Simulation summary

Co2GeSi in P21, -2.4% biaxial strain in the (100) plane
functional: PET-OMAD-S (machine-learned potential)
volume: 11 Å³ per atom

zinc-blende boron phosphide
functional: PET-MAD-S 1.6+D3(BJ) (machine-learned potential)
volume: 12 Å³ per atom
experimental value: volume 11.68 Å³/atom (diffraction)

IrRu3 in Cmmm, at 4 GPa
functional: r2SCAN
volume: 14 Å³ per atom

CdZnO2 in P3m1
functional: PBEsol
volume: 14 Å³ per atom

EuPbTe2 in R-3m, under uniaxial strain of +0.8% in the [0001] direction
functional: PET-OMat-S (machine-learned potential)
volume: 36 Å³ per atom

potassium (K) in Im-3m
functional: PET-OMAD-S (machine-learned potential)
volume: 70 Å³ per atom
experimental value: volume 71.77 Å³/atom (66 K, diffraction)

Er2Fe2RhSn5 in Ibam
functional: PBE
volume: 21 Å³ per atom

YZrPt4 in F-43m
functional: PBEsol
volume: 18 Å³ per atom

TaSiC2 in P3m1
functional: PET-MAD-S 1.6 (machine-learned potential)
volume: 12 Å³ per atom

PbHfO2S in P4/mmm, at 6 GPa
functional: PET-MAD-S 1.6 (machine-learned potential)
volume: 17 Å³ per atom

BaCaW2O8 in I-4, at 15 GPa
functional: PBEsol
volume: 13 Å³ per atom

lonsdaleite (carbon), -1% biaxial strain parallel to (0001)
functional: LCBOP (force field)
volume: 6 Å³ per atom
experimental value: unstrained C (P63/mmc): volume 5.56 Å³/atom (diffraction)